Computed values

Crystal & Symmetry & System & Method & Remark & Result & measured \\
\hline
NaRuO4 & I41/a & - & r2SCAN+rVV10 & - & maximum magnetic moment on an individual atom 0.35 μ_B; saturation magnetisation μ_0M_s 0.00 T & - \\
BaClHS & C2/m & - & vdW-DF-cx & - & magnetization M 0.00 μB/atom & - \\
TiCo3 & I4/mmm & - & r²SCAN & - & heat of formation -0.13 eV/atom & - \\
Ba$_{2}$Mg$_{7}$Y$_{6}$ & I4/mmm & - & r²SCAN & - & magnetization M 0.10 μB/atom & - \\
beta-BiI & - & - & r2SCAN+rVV10 & - & maximum eigenvalue of the hole effective-mass tensor 0.72 m_e; splitting between the top two valence bands at the VBM 0.47 eV; closest approach in energy of the next band to the lowest conduction band in the vicinity of the CBM 0.21 eV; minimum VB1–VB2 splitting over states near the VBM 0.36 eV & - \\
cubic O$_{3}$Re & Pm$\bar{3}$m & - & r²SCAN & - & electron-phonon resistivity at 300 K 6.0 uOhm cm & resistivity 9.2 μΩ cm (295 K) \\
H$_{6}$LaNaOs & P3m1 & - & r2SCAN+rVV10 & - & mean atomic volume 10.4 Å³/atom & - \\
Hg$_{2}$O$_{4}$S & Cmme & - & r2SCAN+rVV10 & - & heat of formation -1.07 eV/atom & Hg2O4S (P2/c): formation enthalpy -743.09 kJ/mol (298 K) \\
TiAl3-type Pd3In & I4/mmm & - & r2SCAN with the coupling to phonons & - & electronic specific heat coefficient γ calculated with r2SCAN 3.67 mJ/(mol K²) & - \\
AgI$_{4}$Sb & C2/m & - & HSE06+D3 & - & mean atomic volume 34.6 Å³/atom & - \\
GaSe & P$\bar{6}$m2 & - & r²SCAN & - & effective mass of electrons 0.14 m_e & GaSe (phase not stated): electron mass 0.5 m_e (in the basal plane) \\
FO$_{6}$P$_{2}$Sc & I$\bar{4}$2d & - & PBEsol & - & heat of formation -2.75 eV/atom & - \\
KI3Cl2 & P2/c & - & r2SCAN+rVV10 & - & min. optical phonon freq. (Γ point) 21 1/cm; highest zone-centre vibrational frequency including the LO shift 253 1/cm & - \\
KNaB10C2 & P4/nmm & - & GW (G0W0 from r2SCAN) & - & calculated E$_{g}$ 2.25 eV & - \\
Br$_{2}$Cl$_{2}$Se & I$\bar{4}$2m & - & r2SCAN+rVV10 with independent particles and HSE06's gap, at 589 nm & - & optical birefringence at λ = 589 nm (provided ħω is below the direct bandgap) 0.253; real part of the refractive index at 589 nm (provided the direct gap exceeds the photon energy) 2.55 & - \\
Cl$_{6}$Li$_{3}$P & R3 & - & r2SCAN+rVV10 & - & D$_{calc}$ 1.65 g/cc; E$_{hull}$ (compound itself excluded from the hull) 100 meV atom⁻¹; cohesive energy 3.15 eV/atom & - \\
BrClZr & R3m & - & r2SCAN+rVV10 & - & D$_{calc}$ 4.95 g/cc; E$_{hull}$ (compound itself excluded from the hull) 10 meV atom⁻¹; cohesive energy 4.69 eV/atom & - \\
BiTe$_{8}$Y & P4mm & - & r2SCAN, from the optical spectrum & - & Drude plasma energy ħω_p 6.70 eV & - \\
orthorhombic SiS2 & Ibam & - & r2SCAN+rVV10 with independent particles and HSE06's gap, where absorption reaches 1 per μm & by direct transitions alone, 0.74 eV above the indirect gap & threshold energy hν for an absorption coefficient of 1 per micron 4.59 eV & - \\
Mo$_{2}$Te$_{6}$W & Cm & - & DD-r2SCANH with spin-orbit coupling & - & calculated E$_{g}$ 0.90 eV & - \\
BaBrH & P4/nmm & - & G0W0 from r2SCAN (with r2SCAN's spin-orbit coupling added) & - & calculated smallest direct gap from G0W0 with spin-orbit coupling 5.22 eV; smallest vertical gap minus band gap by single-shot GW including spin-orbit effects 0.00 eV & - \\
HfS$_{3}$Sr & Pnma & start: r²SCAN & G0W0 from r2SCAN & - & min. E$_{g}$^dir (G0W0, r2SCAN start) 1.84 eV; energy of the minimum direct gap above E$_{g}$ in r²SCAN-based G₀W₀ 0.00 eV & - \\
Zr3Te4 & P63/m & - & r2SCAN+rVV10 & - & magnetization M 0.00 μB/atom & - \\
Cl$_{3}$PbRb & Cmcm & - & r2SCAN+rVV10 & - & D$_{calc}$ 4.27 g/cc; E$_{hull}$ (compound itself excluded from the hull) 21 meV atom⁻¹; cohesive energy 3.37 eV/atom & - \\